Task: estimate the r2SCAN result for FeBa2O4 in P2_1/c, #14.
Answer: net magnetic moment μ 0.00 μB/atom

Task: estimate the r²SCAN+rVV10 result for Co2TlSbO6 in R-3, #148 (spin-unpolarized).
Answer: formation enthalpy -1.36 eV per atom

Task: estimate the r2SCAN result for Au2SrO4 in I4_1/a, #88.
Answer: formation enthalpy -1.25 eV per atom

Task: estimate the r2SCAN result for Be2AcLuSi2 in P6_3/mmc, #194.
Answer: compression modulus 86 GPa

Task: estimate the PBE result for RhNb5 in P6_3/mmc, #194.
Answer: net magnetic moment μ 0.00 μB/atom

Task: estimate the r2SCAN result for Sb2S3 in I-43d, #220.
Answer: mass density 3.60 g/cm³, energy relative to competing phases 73 meV atom⁻¹ and cohesive energy 3.02 eV per atom
Experiment gives Sb2S3 (Pnma) a cohesive energy of 3.12 eV per atom (heats of formation). Experiment gives Sb2S3 (orthorhombic, Pnma) a density of 4.6 g/cm³.

Q: What does HSE06 give for AgCsB2Se4 in Ima2, #46?
A: The computed band gap Eg is 2.49 eV.

Q: What does r2SCAN give for Zn4NaSb2As in R-3m, #166?
A: The mass density is 5.43 g/cm³, the cohesive energy is 2.06 eV per atom and the DOS at the Fermi level is 0.19 per eV per atom.

Q: What does PBE give for SnAgLa in P6_3mc, #186?
A: The atomic volume is 27.0 A^3/atom.

Q: What does HSE06+D3 give for BiSeI in P6_3mc, #186?
A: The formation enthalpy is -0.45 eV per atom.
Experiment gives BiSeI (Pnma) a formation enthalpy of -102.4 kJ/mol (powder, 298 K, EMF with an ionic-liquid electrolyte).

Task: estimate the HSE06, on r²SCAN's cells result for Rb3OBr in Pm-3m, #221.
Answer: dE_g/dP (HSE06) 58.3 meV per GPa and volume deformation potential aV of the HSE06 bandgap -1.13 eV

Q: What does r2SCAN give for InZnAu4Y2 in R-3m, #166?
A: The formation enthalpy is -0.71 eV per atom.

Q: What does r2SCAN give for FeK3O5 in I4/mcm, #140?
A: The computed smallest valence-to-conduction band separation at the same k-point is 1.30 eV.

Task: estimate the r2SCAN result for V5O12 in Imm2, #44.
Answer: net magnetic moment μ 0.00 μB/atom

Task: estimate the r²SCAN+rVV10 result for Sn2Mn2Ba in I4/mmm, #139.
Answer: net magnetic moment μ 0.00 μB/atom

Q: What does DD-r²SCANH give for alpha-MgH2 in P42/mnm?
A: The lowest direct band-to-band transition energy minus band gap in DD-r2SCANH is 0.98 eV.